Simulation summary

* magnesium sulfide (space group P3m1): r2SCAN meta-GGA cell volume per atom 22.7 Å³/atom; vs experimental value: MgS (Fm-3m): volume 17.61 Å³/atom (diffraction)
* Tl2SiS3 (space group C2/m), lattice fixed to that of Cs2SiS3: HSE12s computed minimum direct energy gap 3.318 eV; vs experimental value: unstrained Tl2SiS3 (P-1): band gap 2.6 eV
* AuIn2 (space group Fm-3m), +1.5% uniaxial strain along [111], other dimensions held: DFT (PBEsol) DOS near EF (about ±0.2 eV) 0.347 states/eV per atom, mean magnitude of the group velocity on the Fermi surface 11.51 10⁵ m/s, E_strain 1.195 meV/atom, longitudinal stress in uniaxial tension (+) or compression (−) 1.303 GPa
* CaFeOSe (space group P2_1): DFT (PBEsol) ΔHf -1.53 eV/atom